| Compound | Space group | System | Method | Remark | Largest spin moment on one atom [μB] | experiment |
|---|---|---|---|---|---|---|
| wolframite-type scandium tantalate | P2/c, monoclinic | Re-for-Ta substitution, 1 of 4 replaced | MN15 | doubtful: differences from other cells or methods may come from unequal k-meshes, smearings or other settings | 1.779 | - |
| rhombohedral CrCl3 | R-3 | sheet, 1 layer | r²SCAN+rVV10 | - | 2.955 | - |
| Sr2UCu2S5 | C2/m, monoclinic | - | HSEsol | - | 1.866 | - |
| potassium manganese fluoride | P21/m, monoclinic | - | DFT (r2SCAN) | not the ground state | 4.623 | KMnF3 (Pnma): ordered moment = 4.8 μB (for Mn, 10 K, neutron powder diffraction) |